DFT results

Formula, Symmetry, Theory, V/N [A^3/atom], expt.
Ti2NiH2, I4/mmm, r2SCAN meta-GGA, 9.6, -
HfTi2S6, P2_1/m, r2SCAN meta-GGA, 21.4, -
MgPd2Be, P4/mmm, r2SCAN meta-GGA, 13.5, -
cristobalite-type BAsO4, -, DFT (PBEsol), 11.5, volume 11.26 Å³/atom (diffraction)
MgPdTe, F-43m, r2SCAN+rVV10, 21.2, -
FrH, Pm-3m, r2SCAN+rVV10, 29.3, -
Ca2MnAs2, Cmc2_1, r2SCAN meta-GGA, 24.4, -
Na2Ag2Sn, R-3m, r2SCAN meta-GGA, 21.2, -